Calculated properties

According to PBEsol, TiPtGe [R3m] (under -0.5% of biaxial strain in the (111) plane) has a calculated maximum bandgap in the neighbourhood of the Fermi energy of 0.869 eV and a calculated energy gap between occupied and unoccupied states of 0.869 eV. At the PBEsol0 level, a neutral oxygen vacancy (VO) (next to 1 Al and 1 Cu) in monoclinic AlCu₃In₂O₆ [C2/m] (supercell size: 36 atoms) shows a calculated maximum bandgap in the neighbourhood of the Fermi energy of 3.345 eV and a calculated energy gap between occupied and unoccupied states of 3.345 eV. At the HSE06 level, tellurium incorporated on the selenium sublattice (TeSe) (site 2 of 3) in trigonal SSeSn [P3m1] (1 of 12 replaced) shows a calculated maximum bandgap in the neighbourhood of the Fermi energy of 0.846 eV and a calculated energy gap between occupied and unoccupied states of 0.846 eV. Measurements on SSeSn (alloy, P-3m1) find a band gap of 1.59 eV (nanostructure, diffuse reflectance). According to HSE06, Nb substituting for Ti in HfTiO4 [I-4m2] (1 in 5) has a calculated maximum bandgap in the neighbourhood of the Fermi energy of 3.505 eV and a calculated energy gap between occupied and unoccupied states of 0.000 eV. Measurements on HfTiO4 (orthorhombic, Pbcn) find an optical gap of 3.42 eV (film, annealed, indirect allowed transition, XPS Hf:Ti 0.38:0.62, optical absorption). According to PBE0, Ga substituting for Ge (6-fold site) in Sn2Ge3SiN8 [Cm] (1 in 6) (remark: doubtful: the moment doesn't fit the electron count, so bands are partly filled on this k-mesh) has a calculated maximum bandgap in the neighbourhood of the Fermi energy of 1.698 eV, a calculated energy gap between occupied and unoccupied states of 0.000 eV, a M_tot per cell of 0.750 Bohr magnetons and a highest spin moment of any atom of 0.191 Bohr magnetons. At the LDA level, orthorhombic Ge₂LiN₃ [Cmc2₁] shows a calculated maximum bandgap in the neighbourhood of the Fermi energy of 2.986 eV and a calculated energy gap between occupied and unoccupied states of 2.986 eV. Experimentally, it has a band gap of 4.16 eV. At the LDA level, a neutral O vacancy (next to 1 Nb and 1 Ta) in K2TaNbO6 [P4/mmm] (30-atom cell) shows a calculated maximum bandgap in the neighbourhood of the Fermi energy of 1.890 eV and a calculated energy gap between occupied and unoccupied states of 0.000 eV. Measurements on undoped KTa0.5Nb0.5O3 (alloy) find a band gap of 3.6 eV. According to HSE06@PBE, a neutral Se vacancy in a sheet of Ga2SeS (36-atom cell) has a calculated maximum bandgap in the neighbourhood of the Fermi energy of 1.490 eV and a calculated energy gap between occupied and unoccupied states of 1.490 eV.